Formula	Symmetry	Case	Method	Remark	Calculated E_g [eV]	experiment
VTiC2	P-6m2	-	GGA-PBEsol	-	0.00	-
Bi3SbSe6	-	2D slab, +2% in-plane uniaxial strain perpendicular to the shortest lattice vector, other dimensions fixed	GGA-PBEsol	-	0.53	-
SnS	Pnma	-	GW (G₀W₀@PBE)	doubtful: the k-points may have missed a band edge, or a crossing of bands	0.87	band gap 1.08 eV (orthorhombic)
Sr2HfZrO6	I4/m	-	GGA-PBEsol	-	3.92	-
anatase TiO2	I41/amd	+2.4% strain along [001], no Poisson relaxation	GFN1-xTB (tight binding)	-	1.73	unstrained TiO2 (anatase, I41/amd): band gap 3.2 eV
Pb2SSe	R-3m	at 1.5 GPa	PBE0	-	1.21	PbS0.5Se0.5 (alloy, Fm-3m) at ambient pressure: band gap 0.33 eV (300 K)
InGaN2	P3m1	under biaxial strain of +2% in the (0001) plane, other dimensions fixed	GGA-PBEsol	-	0.21	In0.5Ga0.5N (alloy, wurtzite, P63mc): band gap 1.75 eV (film, 295 K, optical absorption)
B2 MgSc	-	starting model isostructural with CsCl	r²SCAN	-	0.00	-
Mo2S3Se	P3m1	-	GW (G₀W₀@PBE)	-	1.13	Mo2S3Se (alloy, P63/mmc): optical gap 1.79 eV (1 layer, photoluminescence)
ZnGeO2	Cmc21	-	GW (G₀W₀@PBE)	-	2.20	-
GaScN2	P3m1	-	PBE0	-	4.19	-
Cs2PtBr6	Fm-3m	-	GW (G₀W₀@PBEsol)	-	3.49	optical gap 1.88 eV (powder)
cinnabar (HgS)	P3221	-	GW (G₀W₀@PBE)	-	2.05	band gap 2.0 eV (hexagonal, 300 K)
Li2MgSi2O6	R-3	pressure: 12 GPa	GGA-PBE	-	6.71	-
ZrGeSi4N8	R3m	-	HSE06@PBE	-	2.63	-
NaSrIn3P4	P-43m	+1% biaxial strain parallel to (001)	HSE	-	0.89	-